Simulation summary

## orthorhombic ZnSnN2 (Pna21)
PET-OMat-S (machine-learned potential) results
V/N: 14 Å³ per atom

## B3COs2 (Pmn2_1), at a pressure of 4 GPa
MACE-MPA-0 (machine-learned potential) results
V/N: 9 Å³ per atom

## F4GaLi (P-43m)
DFT-PBE results
V/N: 13 Å³ per atom

## zincite (zinc oxide), at a pressure of 5 GPa
PET-OMAD-S (machine-learned potential) results
V/N: 11 Å³ per atom
observed: ZnO (P63mc) at ambient pressure: volume = 11.90 Å³/atom (298 K, diffraction)